Calculated properties

compound; symmetry; case; functional; remark; result; lab value
tetragonal TaRhAl₂; P4/mmm, tetragonal; -; LDA; -; formation energy per atom -0.47 eV/atom; -
cubic BN; -; under biaxial strain of +3% in the (001) plane; PBEsol; -; "energy difference ΔE with respect to the unstrained lattice 27.60 meV atom⁻¹; mean in-plane stress σ_∥ (positive = tensile) 23.98 GPa"; -
cubic BAs; -; -; PBE+D3(BJ); -; hole conductivity effective mass (directional harmonic mean) 0.236 m0; -
tetragonal BeHgS₂; P4̄m2, tetragonal; -; PET-OMAD-S (machine-learned potential); -; elastic-constant Debye temperature T_D 286.6 K; -
gamma-TiAl; P4/mmm, tetragonal; 2 GPa; EAM (force field); -; atomic volume 16.5 Å³ per atom; -
trigonal BaMg₂As₂; P3̄m1, trigonal; at the lattice parameters of BaMg₂Sb₂; PBEsol; -; "mean nearest-neighbour distance 2.932 Å; As-site bond length averaged over the 4 nearest neighbours 2.850 Å"; -
MgBe; Pmma; -; PBEsol; -; "crystal density 1.891 g/cm3; mean nearest-neighbour distance 2.533 Å; avg. distance from Be to its 12 NNs 2.726 Å; avg. distance from Mg to its 12 NNs 2.783 Å"; -
half-Heusler ScNiSb; -; 7.5 GPa; HSE06; -; calculated VBM–CBM gap 0.44 eV; ScNiSb (F-43m) at ambient pressure: band gap 0.38 eV (Arrhenius fit of resistivity)
B2 RuGa; Pm-3m; +2% biaxial strain in the (110) plane; LDA; -; "average DOS within approximately ±0.2 eV of the Fermi level 0.908 states/eV per atom; average electron speed at the Fermi level 4.731 10⁵ m/s; direction-averaged Drude plasma frequency 7.567 eV; direction-averaged ρλ 5.637 10⁻¹⁶ Ω m²; energy difference ΔE with respect to the unstrained lattice 12.72 meV atom⁻¹; mean in-plane stress σ_∥ (positive = tensile) 7.559 GPa"; -
cubic GaAs; -; +3% [001] uniaxial strain; PBEsol; doubtful: the gap is so narrow that the bands may be inverted; electron effective mass m* 0.02 m0; unstrained GaAs (cubic (Td), F-43m): electron mass 0.066 m_e (single crystal)
trigonal B₂NP; P3m1, trigonal; 4.5 GPa; HSE06; -; calculated VBM–CBM gap 1.15 eV; -
cubic TiRu; Pm3̄m, cubic; at the lattice parameters of HfRu; PBEsol; -; bulk elastic modulus 110 GPa; -
orthorhombic Al₂NP; Pmc2₁, orthorhombic; -; HSE03; -; calculated direct gap E_g,dir 1.313 eV; -
hexagonal diamond Si; -; -; HSE06@PBE; -; calculated direct gap E_g,dir 1.682 eV; Si (Fd-3m): smallest direct gap 3.29 eV (at 300 K, by electroreflectance, on a single crystal)
Ti₂CSn MAX phase; P6₃/mmc, hexagonal; +1% [0001] uniaxial strain; PBEsol; -; "phonon resistivity ρ_ph perpendicular to c at T = 300 K 11.35 uOhm cm; electron-phonon mass enhancement parameter λ 0.254; conduction-electron mean free path at 300 K 10.44 nm"; -
rhombohedral Zn₂SeTe; R3m, rhombohedral; -; Stillinger-Weber (force field); -; atomic volume 25.6 Å³ per atom; -